Calculated properties

formula & symmetry & system & functional & result & lab value \\
\hline
CrTa$_{12}$ & R$\bar{3}$m, rhombohedral & (10$\bar{1}$1) face, 4.6 Å film & HSE12 & calculated band gap 0.00 eV & - \\
A15 iron & - & (001) face, 7.2 Å film & DFT-HSE06 & work function 3.64 eV & Fe (Im-3m): work function = 4.67 eV ((001) face) \\